First-principles data

According to HSEsol, trigonal BaCaZn2Si2 (P-3m1) has a theoretical energy gap of 0.0 eV.
At the r²SCAN+D3(BJ)-ATM level, rhombohedral Ga3AlO6 (R-3) shows a static dielectric constant of 13.
According to HSE12, Sn3S4Se2 (C2/m) has a theoretical minimum direct band gap of 2.078 eV.
At the r2SCAN meta-GGA level, tetragonal YPd6Al (P4/mmm) shows a density ρ of 9.872 g/cm3, an average distance from each atom to its closest neighbor of 2.736 Å, a unit cell dimension a of 4.043 Å, a unit-cell parameter c of 7.762 Å and an avg. NN distance at the Al site (12 neighbors) of 2.750 Å.
Measurements on Mo (Im-3m) find a Poisson's ratio of 0.32 (isotropic), a longitudinal speed of sound of 6.25 km/s (polycrystal, 295 K), a transverse speed of sound of 3.4 km/s (293 K) and a Debye temperature of 423 K (compiled low-temperature limit). According to r2SCAN meta-GGA, A15 molybdenum has a ν_VRH of 0.332, a longitudinal sound velocity v_l (polycrystalline) of 6.350 km s⁻¹, a v_t (polycrystal) of 3.186 km s⁻¹ and an elastic-constant Debye temperature T_D of 422.6 K.
According to r2SCAN meta-GGA, CdMgSTe (Pmm2) has a static dielectric constant of 9.
According to r²SCAN+SOC, rhombohedral RaIn2H6 (R3m) has a theoretical minimum direct band gap of 2.525 eV.
According to SG4, orthorhombic Cd3Zn2Al (Cmmm) has an E_f of 0.1 eV atom⁻¹.
In the lab, K2MgH4 (I4/mmm) shows a volume of 15.82 Å³/atom (diffraction). At the DFT (PBEsol) level, tetragonal K2MgH4 (I4/mmm) shows a cell volume per atom of 15 Å3/atom.
At the r2SCAN meta-GGA level, orthorhombic Y2Ni2Al (Immm) (remark: without LO-TO splitting) shows a maximum zone-center phonon frequency (no LO-TO splitting) of 298 cm⁻¹.
At the r2SCAN meta-GGA level, trigonal SrGdZn2Ga2 (P-3m1) shows an elastic modulus C13 of 31.47 GPa, an elastic modulus C33 of 71.15 GPa, an elastic modulus C44 of 31.19 GPa, a max. atomic spin moment m_s of 7.081 μB, a ν_VRH of 0.210 and a longitudinal sound velocity v_l (polycrystalline) of 4.157 km s⁻¹.
At the HSE06 hybrid DFT level, hexagonal CaZnGa (P6_3/mmc) (P = 0.5 GPa) shows a lowest zone-centre optic mode frequency (negative when imaginary) of 43.32 cm⁻¹.
Measurements on unstrained AgP2 (P21/c) find a volume of 18.76 Å³/atom (diffraction). At the PET-OMat-S (machine-learned potential) level, monoclinic silver diphosphide (P2_1/c) (biaxial ε_∥ = -1%, (100) plane) shows a cell volume per atom of 19 Å3/atom.
At the DFT (PBEsol) level, tetragonal LaSc2Ga3 (P4/mmm) (biaxial ε_∥ = +0.8%, (001) plane) (remark: without LO-TO splitting) shows a maximum zone-center phonon frequency (no LO-TO splitting) of 227 cm⁻¹.
Measurements on unstrained CuInS2 (chalcopyrite, I-42d) find a density of 4.75 g/cm³. Measurements on unstrained CuInS2 (tetragonal, I-42d) find a = 5.517, c = 11.122 Å. According to r2SCAN meta-GGA, roquesite (copper indium sulfide) (biaxial ε_∥ = -3%, (100) plane) has a unit-cell parameter c of 10.80 Å, a density ρ of 4.851 g/cm3, an average distance from each atom to its closest neighbor of 2.338 Å, a shortest bond length from S to its first coordination sphere of 2.290 Å, a largest S–ligand distance in the first coordination shell of 2.481 Å and an ε_⊥ (normal to the (100) plane) of 3.970 %.
At the vdW-DF-C09 level, rhombohedral PdNi2Ge4 (R-3m) (biaxial ε_∥ = +1.5%, (0001) plane) shows a DOS within ~0.2 eV of E_F of 0.353 states/eV per atom.
At the DFT (PBEsol) level, cubic K7NaSe4 (P-43m) shows a theoretical energy gap of 2.0 eV.
At the SevenNet-l3i5 (machine-learned potential) level, LiLuZn (P-62m) shows a lowest zone-centre optic mode frequency (negative when imaginary) of 73.21 cm⁻¹.
At the DFT (PBEsol) level, tetragonal FeNi2MgN (P4/mmm) shows a v_t (polycrystal) of 3.620 km s⁻¹ and an elastic-constant Debye temperature T_D of 547.7 K.
At the r²SCAN+SOC level, orthorhombic W4TiC5 (Amm2) shows a DOS within ~0.2 eV of E_F of 0.514 states/eV per atom.
At the HSE06 hybrid DFT level, tetragonal CuHf2Sb3 (P-4m2) shows an E_f of -0.5 eV atom⁻¹.
At the LDA+SOC level, hexagonal GaAg3 (P-6m2) (cell parameters taken from AuAg3) (remark: doubtful) shows an average v_F of 11.16 10⁵ m/s.
At the optB88-vdW level, tetragonal SrAgGe3 (I4mm) shows a DOS within ~0.2 eV of E_F of 0.285 states/eV per atom.
According to r2SCAN meta-GGA, Heusler MnCo2Ge (-4.5% biaxial strain in (001), no Poisson relaxation) (remark: without LO-TO splitting) has a maximum zone-center phonon frequency (no LO-TO splitting) of 334 cm⁻¹.